Calculated properties

| crystal | space group | experiment | functional | remark | result |
|---|---|---|---|---|---|
| crednerite CuMnO2 | - | ordered moment 3.03 μB (for Mn, roughly, at 4 K, by neutron diffraction, on a powder) | r2SCANh | - | spin magnetic moment μS on the manganese atom 3.31 Bohr magnetons |
| pyrite-type MnSe2 | - | ordered moment 5 μB (cubic, for Mn, 4.2 K) | BLYP | - | spin magnetic moment μS on the manganese atom 4.13 Bohr magnetons |
| MnPSe3 | R-3 | ordered moment 3.6 μB (for Mn, 1.5 K, neutron powder diffraction) | PBE+D3 | D3 may have made this false | spin magnetic moment μS on the manganese atom 4.12 Bohr magnetons |
| spinel MnV2O4 | - | ordered moment 4.2 μB (for Mn, roughly, at 5 K, by neutron diffraction, on a powder), ordered moment 1.3 μB (for V, roughly, at 5 K, by neutron diffraction, on a powder) | B3LYP | - | spin magnetic moment μS on the manganese atom 4.02 Bohr magnetons; spin magnetic moment μS on the vanadium atom 1.56 Bohr magnetons |
| alpha-MnAs | P63/mmc | ordered moment 2.7 μB (NiAs type, powder, for Mn, 293 K, magnetic form factor extrapolated to zero scattering vector, neutron diffraction), ordered moment 0.23 μB (NiAs type, for As, induced, antiparallel to Mn moment, neutron diffraction) | B3LYP | - | spin magnetic moment μS on the manganese atom 4.15 Bohr magnetons; spin magnetic moment μS on the arsenic atom 0.24 Bohr magnetons |
| Mn2SiO4 | Pnma | ordered moment 4.33 μB (tephroite, single crystal, for Mn, 20 K, M2 site, antiferromagnetic component, in applied magnetic field, polarized neutron diffraction) | PBE+U | - | spin magnetic moment μS on the manganese atom 4.25 Bohr magnetons |
| pyrophanite (MnTiO3) | - | ordered moment 4.55 μB (I, for Mn, neutron diffraction) | vdW-DF3-opt2 | - | spin magnetic moment μS on the manganese atom 3.86 Bohr magnetons |
| FeB-type MnB | - | - | BEEF-vdW | - | spin magnetic moment μS on the manganese atom 1.94 Bohr magnetons |
| Ru2MnGe | Fm-3m | ordered moment 3.8 μB (for Mn, neutron diffraction) | MS2 | - | spin magnetic moment μS on the manganese atom 3.05 Bohr magnetons |
| MnGa4 | Im-3m | ordered moment 0.8 μB (for Mn, at 1.5 K, by neutron powder diffraction, on a polycrystal) | PBEsol | - | spin magnetic moment μS on the manganese atom 1.01 Bohr magnetons |
| CdCl2-type MnCl2 | - | - | vdW-DF-cx | - | spin magnetic moment μS on the manganese atom 4.33 Bohr magnetons |
| Cu2MnIn | Fm-3m | - | optB88-vdW | - | spin magnetic moment μS on the manganese atom 3.60 Bohr magnetons |